DFT results

orthorhombic Mo<sub>2</sub>YN<sub>5</sub> in Pnma, orthorhombic; r²SCAN; formation energy per atom -0.76 eV atom⁻¹
CuSe in P-3m1; r²SCAN+rVV10; formation energy per atom -0.19 eV atom⁻¹; vs observed: CuSe (P63/mmc): formation enthalpy -39.6 kJ/mol (at 298 K, by calorimetry)
InRuO4 in Pbcn; r²SCAN; formation energy per atom -1.34 eV atom⁻¹
cubic Re<sub>3</sub>La<sub>3</sub>O<sub>11</sub> in Pn-3, cubic; r²SCAN; formation energy per atom -2.64 eV atom⁻¹
trigonal Th<sub>14</sub>SbAs<sub>6</sub>O<sub>7</sub>N<sub>7</sub> in P3, trigonal; r²SCAN+rVV10; formation energy per atom -2.53 eV atom⁻¹
cubic Mn<sub>4</sub>BaO<sub>12</sub> in Im-3m, cubic; r²SCAN; formation energy per atom -1.24 eV atom⁻¹
triclinic Fe<sub>4</sub>AgF<sub>14</sub> in P-1, triclinic; r²SCAN+U; formation energy per atom -2.41 eV atom⁻¹
orthorhombic Al<sub>2</sub>MgTeSe<sub>3</sub> in Pnma, orthorhombic; r²SCAN+rVV10; formation energy per atom -1.00 eV atom⁻¹
orthorhombic W<sub>6</sub>B in Cmcm, orthorhombic; r²SCAN; formation energy per atom -0.10 eV atom⁻¹
Ni4Pd4Cu in I4/mmm; GGA-PBEsol; formation energy per atom 0.00 eV atom⁻¹
orthorhombic In<sub>3</sub>NiO<sub>6</sub> in Ibca, orthorhombic; r²SCAN+U; formation energy per atom -1.63 eV atom⁻¹
SiO2 in P6222; r²SCAN; formation energy per atom -3.01 eV atom⁻¹; vs observed: SiO2 (P3121): formation enthalpy -3.147 eV/atom (298 K, Kubaschewski thermochemical tables)
triclinic O<sub>34</sub>Te<sub>16</sub>F<sub>30</sub> in P1, triclinic; HSE; formation energy per atom -1.34 eV atom⁻¹
cubic BiV<sub>6</sub>P in F4<sub>1</sub>32, cubic; r²SCAN; formation energy per atom -0.29 eV atom⁻¹
TlTcO3 in Pm-3m; r²SCAN; formation energy per atom -1.28 eV atom⁻¹
LaF3 in Fm-3m; r²SCAN; formation energy per atom -4.36 eV atom⁻¹; vs observed: LaF3 (P-3c1): formation enthalpy -405 kcal/mol, or -4.39 eV/atom (298 K)
orthorhombic HfGeAs<sub>2</sub> in Cmcm, orthorhombic; r²SCAN+rVV10; formation energy per atom -0.61 eV atom⁻¹
ScPt2Ga4 in R-3m; r²SCAN; formation energy per atom -0.79 eV atom⁻¹
NiIrO3 in P-1; r²SCAN+U; formation energy per atom -0.99 eV atom⁻¹
HfNbMn3Ge in P63mc; r²SCAN; formation energy per atom -0.29 eV atom⁻¹
orthorhombic SnSc<sub>2</sub>O<sub>5</sub> in Pbcn, orthorhombic; r²SCAN+rVV10; formation energy per atom -3.06 eV atom⁻¹
monoclinic GeIr<sub>2</sub>O<sub>7</sub> in P2<sub>1</sub>/c, monoclinic; r²SCAN+rVV10; formation energy per atom -1.11 eV atom⁻¹
YCoB2O6 in P-1; r²SCAN+U; formation energy per atom -2.65 eV atom⁻¹
hexagonal Rh<sub>3</sub>HoB<sub>2</sub> in P6/mmm, hexagonal; r²SCAN; formation energy per atom -0.79 eV atom⁻¹
YCr2Fe2Al8 in Fmmm; r²SCAN; formation energy per atom -0.32 eV atom⁻¹
triclinic Ni<sub>3</sub>GeO<sub>5</sub> in P-1, triclinic; r²SCAN+U; formation energy per atom -1.47 eV atom⁻¹
tetragonal Ga<sub>5</sub>Cu<sub>3</sub>Ba in P4/mbm, tetragonal; r²SCAN; formation energy per atom -0.25 eV atom⁻¹
monoclinic Hf<sub>2</sub>AuO<sub>5</sub> in P2<sub>1</sub>/c, monoclinic; r²SCAN+U; formation energy per atom -2.88 eV atom⁻¹
YCu2Si in P21/m; r²SCAN; formation energy per atom -0.51 eV atom⁻¹
C3Sb4 in P321; r²SCAN+rVV10; formation energy per atom 0.01 eV atom⁻¹
tetragonal MoFeHgO<sub>4</sub> in I-4m2, tetragonal; r²SCAN+U; formation energy per atom -1.50 eV atom⁻¹
monoclinic CoMgTe<sub>3</sub> in P2<sub>1</sub>, monoclinic; r²SCAN+rVV10; formation energy per atom -0.43 eV atom⁻¹